Simulation summary

orthorhombic calcium zinc oxide (Ca3ZnO4) (Cmmm, orthorhombic) by optB88-vdW (remark: without LO-TO splitting) -> highest phonon wavenumber at q = 0 (without LO–TO splitting) 513 cm-1
CaMgHf2O6 (Imm2) by DFT (PBEsol) -> bulk elastic modulus 177 GPa
cubic intermetallic W2Rh (Fd-3m, cubic) by HISS -> Voigt-Reuss-Hill Poisson ratio ν_VRH 0.336, speed of sound (longitudinal, polycrystalline) 4.968 km/s, transverse acoustic velocity v_T in polycrystalline form 2.469 km/s, elastic-constant Debye temperature T_D 328.7 K
monoclinic cesium rubidium gold iodide (Cs3Rb3Au4I2) (C2/m, monoclinic) by r²SCAN+D3(BJ)-ATM+SOC -> formation energy per atom -0.75 eV per atom
monoclinic GeCu2O4 (C2/c, monoclinic), [100] axis strained uniaxially by -1.2% by HSE06 hybrid DFT -> atomic volume 11.0 Å3/atom
monoclinic HfO2 (P2_1/c, monoclinic), [100] axis strained uniaxially by -2.4% by r2SCAN meta-GGA -> lattice parameter a 4.971 Å, cell parameter along the b axis 5.208 Å, c 5.264 Å, mass density 10.37 g/cm3, average nearest-neighbour interatomic distance 2.059 Å, minimum first-shell distance around O 2.026 Å; vs measured: HfO2 (P21/c): a = 5.117, b = 5.175, c = 5.291 Å (on the paper's own axes); unstrained HfO2 (monoclinic, baddeleyite type, P21/c): density 10.108 g/cm³ (298 K, X-ray density)
orthorhombic AlGa2P2As (Imm2, orthorhombic), under biaxial strain of +1% in the (010) plane by r2SCAN meta-GGA -> calculated band gap 1.81 eV
cubic intermetallic CaCuAgIn (F-43m, cubic) by DFT (PBEsol) -> elastic tensor component C44 21.79 GPa, Voigt-Reuss-Hill Poisson ratio ν_VRH 0.372, speed of sound (longitudinal, polycrystalline) 3.660 km/s, transverse acoustic velocity v_T in polycrystalline form 1.651 km/s, elastic-constant Debye temperature T_D 206.4 K
rhombohedral GeBi2Te4 (R-3m, rhombohedral), [0001] axis strained uniaxially by -1.5% by rVV10 -> atomic volume 33.7 Å3/atom; vs measured: unstrained GeBi2Te4 (R-3m): volume 29.61 Å³/atom (diffraction)
orthorhombic AuAgCo2Ca2Ge4 (C222, orthorhombic) by PBEsol+DMFT (remark: not the ground state) -> largest screened d-shell local moment in the paramagnetic phase 0.743 μB, max. instantaneous d moment 1.520 μB, mass enhancement m*/m 1.998
rhombohedral Ga3BP4 (R3m, rhombohedral), [0001] axis strained uniaxially by +2% by r²SCAN+D3(BJ)-ATM (remark: doubtful) -> one-third of the trace of the high-frequency dielectric tensor 9.657, isotropically averaged refractive index n(λ → ∞) 3.107
tetragonal intermetallic Au3Cu (I4/mmm, tetragonal), under biaxial strain of -1.2% in the (100) plane by EAM (force field) (remark: without LO-TO splitting) -> highest phonon wavenumber at q = 0 (without LO–TO splitting) 173 cm-1